Calculated properties

1. γ-Ge3N4 in Fd-3m: PBEsol (remark: without LO-TO splitting) top optical phonon 826 cm⁻¹ [observed: highest zone-centre phonon = 856 cm⁻¹ (powder, Raman spectroscopy)]
2. TiIr3 in Pm-3m, on the lattice of TiNi3: HSE06 (remark: without LO-TO splitting) top optical phonon 359 cm⁻¹
3. MgIr2In in Fm-3m: r²SCAN (remark: without LO-TO splitting) top optical phonon 298 cm⁻¹
4. Ta2Mn in I4/mmm: PBEsol (remark: without LO-TO splitting) top optical phonon 260 cm⁻¹
5. CaMg2H6 in P4/mmm, (110) biaxial strain, ε_∥ = +2.4%, ε_⊥ = 0: r²SCAN (remark: without LO-TO splitting) top optical phonon 1624 cm⁻¹
6. stannite-type Cu2ZnSiTe4, P = 1.5 GPa: PBEsol (remark: without LO-TO splitting) top optical phonon 355 cm⁻¹
7. SrCaZnTeO6 in Cm: HSE06 (remark: without LO-TO splitting) top optical phonon 760 cm⁻¹
8. LaRu2SiAs in I4mm: PBEsol (remark: without LO-TO splitting) top optical phonon 378 cm⁻¹
9. Ga3VO7 in R3m, (11-20)-plane biaxial strain: +2%: r²SCAN (remark: without LO-TO splitting) top optical phonon 1003 cm⁻¹
10. MgCdPb2As4 in I-4: PBEsol (remark: without LO-TO splitting) top optical phonon 284 cm⁻¹
11. MgSr2Zn in Fm-3m: HISS (remark: without LO-TO splitting) top optical phonon 165 cm⁻¹
12. Pd2Tl3 in P-3m1, -1.6% biaxial strain in the (10-10) plane: HSE06 (remark: without LO-TO splitting) top optical phonon 161 cm⁻¹
13. GaAl6BN8 in P-4m2: PET-OMat-S (machine-learned potential) (remark: without LO-TO splitting) top optical phonon 807 cm⁻¹
14. CuCo3Pt2 in P2/m: PET-OMat-S (machine-learned potential) (remark: without LO-TO splitting) top optical phonon 254 cm⁻¹
15. In5As4Sb in I-4m2, +2.4% axial strain in the [001] direction: GFN1-xTB (tight binding) (remark: without LO-TO splitting) top optical phonon 234 cm⁻¹
16. Ag2HgCl2Br2 in C2, [001], [010] shear strain component = +2.25%: r²SCAN (remark: without LO-TO splitting) top optical phonon 217 cm⁻¹